{"formula": "C₇Hf₂Ta₃V₂", "sg": "R3m", "case": "ε_biax = -1.2% in the (0001) plane", "xc": "DFT (PBEsol)", "atomic volume [A^3/atom]": 10.5}
{"formula": "CN₄Ta₄V", "sg": "Cm", "case": "-3% [001] uniaxial strain", "xc": "r2SCAN meta-GGA", "atomic volume [A^3/atom]": 10.4}
{"formula": "CaCd2P2", "sg": "P-3m1", "xc": "r2SCAN meta-GGA", "atomic volume [A^3/atom]": 22.5, "experiment": "volume 22.28 Å³/atom (diffraction)"}
{"formula": "CNi₈O", "sg": "P4/mmm", "case": "+2% [001] uniaxial strain", "xc": "DFT (PBEsol)", "atomic volume [A^3/atom]": 10.2}
{"formula": "PtPb", "sg": "P63/mmc", "xc": "DFT (PBE)", "atomic volume [A^3/atom]": 23.4, "experiment": "volume 21.49 Å³/atom (diffraction)"}
{"formula": "O₈PbSi₂Zr", "sg": "Pmmm", "xc": "DFT (PBE)", "atomic volume [A^3/atom]": 11.2}
{"formula": "O₂SSrZr", "sg": "P4/mmm", "xc": "DFT (PBE)", "atomic volume [A^3/atom]": 18.2}
{"formula": "ZnGePAs", "sg": "I212121", "xc": "DFT (PBE)", "atomic volume [A^3/atom]": 21.9}
{"formula": "In₂STe", "sg": "Ima2", "xc": "DFT (PBE)", "atomic volume [A^3/atom]": 30.5}
{"formula": "Te₈TiW", "sg": "P422", "xc": "DFT (PBEsol)", "atomic volume [A^3/atom]": 28.0}
{"formula": "Co₃GeIrSi₃", "sg": "R3", "xc": "r2SCAN meta-GGA", "atomic volume [A^3/atom]": 11.7}
{"formula": "HfNTi", "sg": "Cmmm", "xc": "DFT (PBE)", "atomic volume [A^3/atom]": 14.0}
{"formula": "Ag", "case": "+2% [001] uniaxial strain", "xc": "DFT (PBEsol)", "atomic volume [A^3/atom]": 16.7, "experiment": "unstrained Ag (Fm-3m): volume 16.87 Å³/atom (diffraction)"}
{"formula": "L12 AuCu₃", "sg": "Pm3̄m", "xc": "MACE-MPA-0 (machine-learned potential)", "atomic volume [A^3/atom]": 13.6, "experiment": "volume 13.08 Å³/atom (diffraction)"}
{"formula": "O₄ScTa", "sg": "Cmc2₁", "case": "-1.2% [100] uniaxial strain", "xc": "MACE-MPA-0+D3(BJ) (machine-learned potential)", "atomic volume [A^3/atom]": 12.7}
{"formula": "AlO₄V", "sg": "Cmmm", "xc": "r2SCAN meta-GGA", "atomic volume [A^3/atom]": 9.2}